First-principles data

| Crystal | Symmetry | Case | Method | Remark | Result | expt. |
|---|---|---|---|---|---|---|
| Sc2MnTiO6 | R3 | Ag substituting for Mn, 1 in 4 | PBEsol | - | calculated largest energy gap near the Fermi level 1.092 eV; calculated energy gap between occupied and unoccupied states 0.000 eV | - |
| RbHgF2Br | P21/m | (010) surface, 4.8 Å film | HSE12s | - | ionization potential 7.26 eV | - |
| Pt5Ni intermetallic | - | (010) surface slab, thickness ≈ 12 Å, Cu substituted for the outermost Pt | r²SCAN | - | degree of spin polarisation around EF -44.36 %; maximum atom-resolved spin moment 0.906 μ_B | - |
| Hf4ZrS8Te2 | #156 | substitutional arsenic on the sulfur site (site 2 of 8), on 1 of 24 sublattice sites | r²SCAN+D3(BJ) | - | average DOS within approximately ±0.4 eV of the Fermi level 0.202 states/eV per atom | - |
| PdPtOCl2 | #15 | - | LAK | doubtful: it includes the strain energy of another functional's geometry | heat of formation -0.72 eV/atom | - |
| TiWGe2Si2 | #22 | - | vdW-DF3-opt2 | - | average DOS within approximately ±0.4 eV of the Fermi level 0.386 states/eV per atom | - |
| Sc4Sb3Te | #65 | substitutional indium on the scandium site (next to 5 Sb and 1 Te), on 1 of 16 sublattice sites | PBEsol | - | average DOS within approximately ±0.4 eV of the Fermi level 0.346 states/eV per atom | - |
| hafnium cobalt boride (HfCo2B2) | #139 | (100) slab, film thickness 3.4 Å | PBEsol | - | work function Φ 4.35 eV | - |
| MgPb2S2Se (11-20) surface | #156 | film thickness 4.1 Å | PET-OMat-S (machine-learned potential) | - | surface energy σ 0.16 J/m^2 | - |
| TiTaAl2 | P4/mmm | - | PBEsol | - | average DOS within approximately ±0.4 eV of the Fermi level 0.619 states/eV per atom | - |
| hafnium zirconium molybdenum carbide (HfZr2MoC4) | #12 | - | r²SCAN | - | average DOS within approximately ±0.2 eV of the Fermi level 0.324 states/eV per atom | - |
| Au2CuZn4 intermetallic | #166 | (0001) slab, film thickness 20.4 Å | PBEsol | - | calculated VBM–CBM gap 0.00 eV | - |
| D019 WCo3 | P63/mmc | Al substituting for Co, 1 in 18 | PBEsol | - | energy of substitution -0.02 eV | - |
| Ti3Mo3Ru7 | R3m | W substituting for Mo (next to 4 Mo and 12 Ru), 1 in 12 | HSE06 | - | average DOS within approximately ±0.4 eV of the Fermi level 0.721 states/eV per atom | - |
| inverse trirutile WV2O6 | - | substitutional tin on the vanadium site, on 1 of 8 sublattice sites | PBEsol | doubtful: this method may have relaxed the cell to another structure than the given one | average DOS within approximately ±0.4 eV of the Fermi level 0.471 states/eV per atom; degree of spin polarisation around EF 33.93 %; total spin moment per cell 6.597 μ_B; maximum atom-resolved spin moment 1.156 μ_B | - |
| tetragonal lead(II,IV) oxide | - | - | PBEsol | - | a 8.837 Å; lattice parameter c 6.669 Å | a = 8.815, c = 6.563 Å (tetragonal) |
| Pt4Cu3 intermetallic | #139 | - | PBEsol | - | heat of formation -0.08 eV/atom | - |
| Mg4Co intermetallic | #15 | - | HISS | - | total magnetic moment per atom 0.34 μ_B/atom | - |
| barium ruthenium oxide (BaRu2O8) | #12 | (110) slab, film thickness 4.7 Å | HSE06 | doubtful: it includes the strain energy of another functional's geometry | surface energy σ 0.01 J/m^2 | - |
| Ti5Ru4Pd intermetallic | #123 | - | PBEsol | - | C33 297.2 GPa; C44 83.78 GPa; Poisson's ratio νH in the Hill approximation 0.322; longitudinal acoustic velocity (polycrystalline average) 6.214 km/s; polycrystalline shear wave velocity 3.184 km/s; Debye temperature from elastic constants 436.9 K | - |
| RbCuMnTe2 | F222 | - | mBJ | - | total magnetic moment per atom 1.00 μ_B/atom | - |
| In4Al3P3As4 | #8 | substitutional germanium on the aluminum site (site 2 of 3), on 1 of 9 sublattice sites | HSE06 | - | calculated energy gap between occupied and unoccupied states 0.000 eV | - |
| lanthanum iridium telluride (La6IrTe2) | #157 | substitutional chlorine on the tellurium site, on 1 of 6 sublattice sites | HSE06 | - | average DOS within approximately ±0.4 eV of the Fermi level 0.784 states/eV per atom | - |
| 2H-zinc sulphide | - | substitutional chromium on the zinc site, doped with 25% chromium | MS1 | - | total spin moment per cell 4 μ_B; maximum atom-resolved spin moment 3.679 μ_B | - |
| Au2Cu2SnBi intermetallic | #107 | - | GAM | - | average DOS within approximately ±0.4 eV of the Fermi level 0.343 states/eV per atom | - |
| AuNiBi2 | P-3m1 | - | PBEsol | - | minimum optical phonon frequency ω_min at the Γ point (imaginary modes negative) 79.48 cm⁻¹ | - |
| rubidium copper telluride (RbCuTe3) | #15 | (001) slab, film thickness 15.4 Å | LDA | doubtful: it includes the strain energy of another functional's geometry | surface energy σ 0.35 J/m^2 | - |
| L12 YPd3 | Pm-3m | - | r²SCAN | - | heat of formation -0.90 eV/atom | formation enthalpy = -316 kJ/mol, or -0.8188 eV/atom (direct synthesis calorimetry) |
| Ca3SiO | #74 | substitutional bismuth on the silicon site, on 1 of 8 sublattice sites | AM05 | doubtful: it includes the strain energy of another functional's geometry | energy of substitution -0.79 eV | - |
| ZrSe2 | P-6m2 | sheet, 1 layer | r²SCAN+D3(BJ) | - | cleaving energy 0.64 J/m^2 | - |
| strontium lead sulfide (Sr4PbS5) | #87 | (110) slab, film thickness 13.3 Å | HSE06 | - | surface energy σ 0.64 J/m^2 | - |
| Ni2CuAl2 intermetallic | #160 | - | HSE03 | - | calculated VBM–CBM gap 0.00 eV | - |